When the (101) surface of Ti2Cr [I4/mmm] (8.7 Å film) is calculated with r²SCAN, the surface energy is 2.52 J/m2.
We ran PET-OMAD-S (machine-learned potential) on ordered Ti2Ga0.5Al0.5N(11-20) [P-6m2, #187] (5.9 Å thick film) and found that its surface energy is 2.32 J/m2.
When CuAl4(10-11) [R-3m, #166] (7.3 Å thick film) is calculated with HSE (remark: doubtful), the density of states within about 0.2 eV of the Fermi level is 0.327 states/eV per atom.
We ran r²SCAN on WO3 [P4/nmm, #129] and found that its median energy of the optical transitions is 5.073 eV.
When a neutral Mg interstitial in MgGe2I6 [P-1, #2] (supercell of 36 atoms) is calculated with TASK, the theoretical widest gap near the Fermi level is 2.057 eV and the theoretical gap between filled and empty levels is 2.057 eV.
When AgZnGaS3(010) [Cm, #8] (5.7 Å thick film) is calculated with r²SCAN+D3(BJ) (remark: doubtful: it includes the strain energy of another functional's geometry), the surface energy is 0.62 J/m2.
When a neutral Zn vacancy in Sc4Rh2CuZn [R-3m] (32-atom cell) is calculated with BLYP, the density of states within about 0.4 eV of the Fermi level is 0.702 states/eV per atom.
We ran HSE12 on CoSnF6(10-10) [R-3, #148] (4.5 Å thick film) (remark: doubtful: it includes the strain energy of another functional's geometry) and found that its surface energy is 0.63 J/m2.
When the (11-20) surface of LaYGeSe [R3m] (4.2 Å film) is calculated with r²SCAN+SOC, the ionization energy is 3.60 eV.
When Cl substituting for Br in K2CoF2Br2 [C2/m, #12] (12.5% Cl doping) is calculated with r²SCAN, the net spin moment of the cell is 12 μB and the largest spin moment on one atom is 2.675 μB.
When a thin (11-20)-oriented layer of PtNiO2 (ca. 7 Å thick, in the ordered crystal's own setting, outermost Ni sites occupied by Hg) is calculated with r²SCAN, the work function is 4.33 eV.
When Au5Cu(10-10) [P-62m, #189] (12.7 Å thick film) is calculated with r²SCAN-L (remark: doubtful: it includes the strain energy of another functional's geometry), the surface energy is 0.91 J/m2.
When GaBAs2(11-20) [P3m1, #156] (3.7 Å thick film) is calculated with HSE06+BSE, the binding energy of the lowest direct exciton is 0.864 eV.
When a neutral Pd monovacancy in YPdAl5 [P4/mmm, #123] (vs. pure elements, 28 atoms/cell) is calculated with MACE-MPA-0 (machine-learned potential), the formation energy is 2.99 eV.
We ran SG4 on Ba3Au3Ag2 [Cmcm] and found that its density of states within about 0.4 eV of the Fermi level is 0.461 states/eV per atom.
When a sheet of CdAt2 [R-3m] (4 layers) is calculated with r²SCAN+rVV10, the ionization energy is 5.99 eV.
When a neutral Zn monovacancy in MnZnTi2O6 [R3, #146] (supercell of 40 atoms) is calculated with r²SCAN, the theoretical widest gap near the Fermi level is 1.168 eV and the theoretical gap between filled and empty levels is 0.000 eV.
We ran GGA-PBEsol on Ir4Pb3Ge [Pmm2, #25] and found that its formation energy is 0.17 eV/atom.
When Ta2Al [I4/mcm, #140] is calculated with GGA-PBEsol, the formation energy is -0.13 eV/atom. In experiments on Ta2Al (P42/mnm), the formation enthalpy is -34.2 kJ/mol (298 K, Knudsen effusion mass spectrometry).
We ran r²SCAN on KNa2BO3 [Pmmn] and found that its lattice constant a is 5.581 Å, its lattice constant b is 5.983 Å and its lattice constant c is 5.550 Å. In experiments on it, a = 5.602, b = 6.039, c = 5.568 Å (diffraction, on the paper's own axes).
When a neutral Y antisite on the Ru site (site 1 of 2) in Y3RuO6 [R-3, #148] (supercell of 40 atoms) is calculated with r²SCAN0 (remark: doubtful), the theoretical widest gap near the Fermi level is 2.259 eV.
When CaCdNb4O12 [C2/m, #12] is calculated with r²SCAN, the density is 5.075 g/cm³, the mean distance to the nearest neighbour is 2.021 Å, the lattice constant a is 11.05 Å, the lattice constant b is 9.147 Å, the lattice constant c is 5.275 Å and the β of the conventional cell is 118.4 °.
We ran SevenNet-0 (machine-learned potential) on Sc4Ru3Co [I4/mmm, #139] and found that its bulk modulus is 153 GPa.
When CsRbPuO2Br4 [Cm] is calculated with GGA-PBEsol, the largest spin moment on one atom is 2.348 μB.
When the (10-10) surface of Ta2Co3Sn [P63/mmc] (8.6 Å film) is calculated with r²SCAN, the work function is 4.49 eV.
We ran LDA on AlNbO4 [C2/c, #15] (remark: doubtful: it includes the strain energy of another functional's geometry) and found that its formation energy is -3.18 eV/atom.
When ordered Hf0.5Ti0.5Ni(010) [P21/m, #11] (5.9 Å thick film) is calculated with HSE, the work function is 3.95 eV.
When Mg3BN3(0001) [P63/m, #176] (8.9 Å thick film) is calculated with r²SCAN, the electron affinity is 2.58 eV.
We ran vdW-DF3-opt1 on Zn4Ag3 [I4/mmm] and found that its theoretical band gap is 0.00 eV.
When Mo5Ag(100) [P2/m, #10] (8.0 Å thick film) is calculated with r²SCAN, the surface energy is 2.87 J/m2.
When SnSSe [C2/c] is calculated with mBEEF (remark: doubtful), the mean electron effective mass is 0.46 m_e.
When Ti3ZnAl(001) [Cmcm, #63] (7.8 Å thick film) is calculated with GGA-PBEsol, the surface energy is 1.94 J/m2.